Calculated properties

| Crystal | Space group | System | lab value | Functional | Result |
|---|---|---|---|---|---|
| wurtzite CdSe | - | ε_[1-100] = +1.2%, uniaxial | unstrained CdSe (P63mc): volume = 28.05 Å³/atom (diffraction) | GGA-PBEsol | volume 28.2 A^3/atom |
| Ti2RuSi2 | P4/mbm | -2.4% uniaxial strain along [100] | - | HSE | theoretical bandgap 0.00 eV |